{"compound": "tetragonal AgReO4(0 0 1)", "space_group": "I4_1/a, no. 88", "system": "8.5 Å thick film", "method": "SevenNet-0 (machine-learned potential)", "E_surf [J/m2]": 0.15}
{"compound": "orthorhombic InGa2P3(0 1 0)", "space_group": "Imm2, no. 44", "system": "5.9 Å thick film", "method": "revPBE", "EA [eV]": 5.01}
{"compound": "orthorhombic GeSiO4(1 1 0)", "space_group": "C222_1, no. 20", "system": "15.2 Å thick film", "method": "HSE06@PBE", "IP [eV]": 9.64}
{"compound": "MnS2", "space_group": "Pa-3", "system": "(001) surface, 10.9 Å film", "method": "r²SCAN", "remark": "doubtful: it includes the strain energy of another functional's geometry", "E_surf [J/m2]": 0.60}
{"compound": "rock-salt CsI(1 1 0)", "system": "5.4 Å thick film", "method": "LDA", "remark": "doubtful: it includes the strain energy of another functional's geometry", "E_surf [J/m2]": 0.18}
{"compound": "rhombohedral GeTe(11-20)", "system": "8.3 Å thick film", "method": "PBEsol", "mean nearest-neighbour distance [Å]": 2.771, "film thickness t from the outermost nuclear positions [Å]": 6.457, "closest atom–atom distance [Å]": 2.770}
{"compound": "orthorhombic NbWMo2", "space_group": "Cmm2, no. 35", "method": "WC", "density of electronic states g(E) within roughly 0.2 eV on either side of the Fermi level [states/eV per atom]": 0.481, "⟨v_F⟩ [10⁵ m/s]": 6.903}
{"compound": "tetragonal Mg3ZnO4", "space_group": "P-42m, no. 111", "system": "neutral magnesium vacancy defect (site 2 of 2), -1% biaxial strain in the (001) plane, 32-atom supercell", "method": "PBE", "average outward displacement of the defect's nearest neighbors [Å]": 0.253, "maximum atomic displacement in the host lattice [Å]": 0.256}
{"compound": "rhombohedral BiNbC2", "space_group": "R3m, no. 160", "system": "isolated sheet, 1L", "method": "HSE06@PBE", "computed band gap E_g [eV]": 1.49}
{"compound": "rutile VO2", "space_group": "P4_2/mnm, no. 136", "method": "PBE", "density of electronic states g(E) within roughly 0.4 eV on either side of the Fermi level [states/eV per atom]": 0.494, "spin polarization near E_F [%]": 88.56, "maximum local spin moment [μ_B]": 1.181}
{"compound": "orthorhombic YIn2N3(0 1 0)", "space_group": "Immm, no. 71", "system": "4.8 Å thick film", "method": "PBEsol", "EA [eV]": 3.60}
{"compound": "tetragonal Bi2O2Se(1 0 1)", "space_group": "I4/mmm, no. 139", "system": "11.1 Å thick film", "method": "PBEsol", "E_surf [J/m2]": 0.52}
{"compound": "tetragonal LiO4I", "space_group": "I4_1/a, no. 88", "system": "isolated sheet, 2-layer stack", "method": "PBE+D3(BJ)", "EA [eV]": 6.41}
{"compound": "orthorhombic In2AlAs3(1 0 0)", "space_group": "Imm2, no. 44", "system": "8.4 Å thick film", "method": "PET-MAD-S 1.6 (machine-learned potential)", "E_surf [J/m2]": 0.64}
{"compound": "BiSb5Se9", "system": "sheet", "method": "PBEsol", "ΔH_f [eV/atom]": -0.26}
{"compound": "rhombohedral Ga2Al3As4Sb", "space_group": "R3m, no. 160", "method": "PET-MAD-S 1.6 (machine-learned potential)", "ΔH_f [eV/atom]": -0.49}
{"compound": "rhombohedral Hg2Zn3S4Se(11-20)", "space_group": "R3m, no. 160", "system": "5.9 Å thick film", "method": "PBEsol", "E_surf [J/m2]": 0.34}
{"compound": "SnO", "space_group": "Pmn21", "system": "sheet, 1 layer", "method": "PBE+D3(BJ)", "cleaving energy [J/m2]": 0.39}
{"compound": "W2S3Se", "space_group": "P3m1", "system": "neutral W-on-Se antisite, 24-atom cell, from the pure elements", "method": "PBE", "remark": "doubtful: it includes the strain energy of another functional's geometry", "E_form [eV]": 5.66}
{"compound": "tetragonal FeCoNi", "space_group": "I4mm, no. 107", "method": "PBEsol", "lowest zone-center optical phonon frequency (negative if imaginary) [cm-1]": 166.1}
{"compound": "alpha-AgGaO2(11-20)", "system": "9.0 Å thick film", "method": "GLLB-SC", "computed band gap E_g [eV]": 1.84, "measured": "bulk AgGaO2 (3-layer polytype, R-3m): band gap = 2.5 eV (powder, diffuse reflectance)"}
{"compound": "orthorhombic Ge5Si(0 1 0)", "space_group": "Imm2, no. 44", "system": "slab thickness 18.0 Å, H-passivated", "method": "HSE06@PBE", "IP [eV]": 4.63}
{"compound": "tetragonal Ti2Mo2CN(1 0 0)", "space_group": "I-4m2, no. 119", "system": "6.4 Å thick film", "method": "r²SCAN", "E_surf [J/m2]": 2.05}
{"compound": "InSbSe3", "system": "selenium-site phosphorus (next to 3 Sb) in a sheet, with 8.33% phosphorus", "method": "PBE", "remark": "doubtful", "work function Φ [eV]": 5.60}